DFT results

## HfO₂ (space group P4₂/nmc), no spin
r2SCAN meta-GGA results
atomic volume: 11.1 Å³/atom
experiment: HfO2 (P21/c): volume 11.53 Å³/atom (diffraction)

## LiFeP (space group P4/nmm)
linear response in PBEsol results
total EPC strength: 0.16

## La2SnTe3 (space group P21/m)
r2SCAN+rVV10 results
mass density: 6.81 g/cm3
formation energy with respect to competing phases: 53 meV per atom
energy of cohesion: 4.76 eV atom⁻¹

## Na2O2 (space group P-62m)
HSE06 hybrid DFT results
computed band gap: 3.99 eV